Simulation summary

r²SCAN run on Co5Ga4Al in P4/mmm, +0.75% uniaxial strain along [110] finished: volume per atom = 11 Å^3/atom
EAM (force field) run on PtCu in C2, No. 5 finished: volume per atom = 13 Å^3/atom
PBEsol run on AgAlTe2 in I-42d, at 3 GPa finished: volume per atom = 28 Å^3/atom [measured: AgAlTe2 (I-42d) at ambient pressure: volume 29.31 Å³/atom (diffraction)]
PBEsol run on PdPbI₆ in R3̄m, No. 166, under biaxial strain of +1.5% in the (0001) plane finished: volume per atom = 41 Å^3/atom
MS0 run on Sc₂S in P6₃mc, No. 186, under an applied pressure of 2 GPa finished: volume per atom = 20 Å^3/atom
r2SCAN+D3(BJ)-ATM run on C₄O₂S₄ in P2₁/c, No. 14, under an applied pressure of 1 GPa finished: volume per atom = 16 Å^3/atom [measured: C4O2S4 (P21/c) at ambient pressure: volume 17.27 Å³/atom (293 K, diffraction)]
rVV10 run on UO₂Br in Cmcm, No. 63 finished: volume per atom = 21 Å^3/atom [measured: volume 20.63 Å³/atom (diffraction)]
BEEF-vdW run on UAgSb₂ in P4/nmm, No. 129 finished: volume per atom = 25 Å^3/atom
HSE06 run on L10 PtMn, uniaxially strained by +0.75% along [100] finished: volume per atom = 15 Å^3/atom [measured: unstrained PtMn (P4/mmm): volume 13.79 Å³/atom (diffraction)]
rev-vdW-DF2 run on W2MoSe6 in P-6m2, -0.75% biaxial strain in the (0001) plane finished: volume per atom = 21 Å^3/atom
HSE06 run on PtHgF₆ in R3̄, No. 148 finished: volume per atom = 15 Å^3/atom
HISS+SOC run on TaRu₂Al₅ in I4/mmm, No. 139, under an applied pressure of 6 GPa finished: volume per atom = 14 Å^3/atom
PBEsol run on Ni₉GaGe₂ in I4/mmm, No. 139, 56% unlike-species pairs, I4/mmm ordering finished: volume per atom = 11 Å^3/atom
r²SCAN run on Sn₂SeSO₁₀ in C2, No. 5, under an applied pressure of 4.5 GPa finished: volume per atom = 13 Å^3/atom
r2SCAN+rVV10 run on Pt₂Pd₃Si₄ in P3m1, No. 156 finished: volume per atom = 16 Å^3/atom
HSE06+D3(BJ) run on C₂I₄O₂Pt₂ in C2/c, No. 15, under an applied pressure of 1 GPa finished: volume per atom = 26 Å^3/atom
PET-OMat-S (machine-learned potential) run on VB4 in Immm finished: volume per atom = 8 Å^3/atom
GFN1-xTB (tight binding) run on TiVN₂ in R3̄m, No. 166, under biaxial strain of -2.25% in the (0001) plane finished: volume per atom = 8 Å^3/atom
r2SCAN+D3(BJ) run on C₉H₅N in P1̄, No. 2 finished: volume per atom = 11 Å^3/atom [measured: volume 11.57 Å³/atom (173 K, diffraction)]
rVV10 run on C₁₂H₄F₄Br₂O₂ in P1̄, No. 2 finished: volume per atom = 13 Å^3/atom
PET-OMat-S (machine-learned potential) run on VMnIrRh in Pmmm, +3% biaxial strain in the (001) plane finished: volume per atom = 14 Å^3/atom
HSE06 run on AlGa6As7 in R3m finished: volume per atom = 23 Å^3/atom
r²SCAN run on zinc telluride (ZnTe) in P6₄22, No. 181, under biaxial strain of -3.6% in the (112̄0) plane finished: volume per atom = 25 Å^3/atom [measured: unstrained ZnTe (F-43m): volume 28.22 Å³/atom (diffraction)]
PET-OMat-S (machine-learned potential) run on V₆NO in R3̄, No. 148 finished: volume per atom = 13 Å^3/atom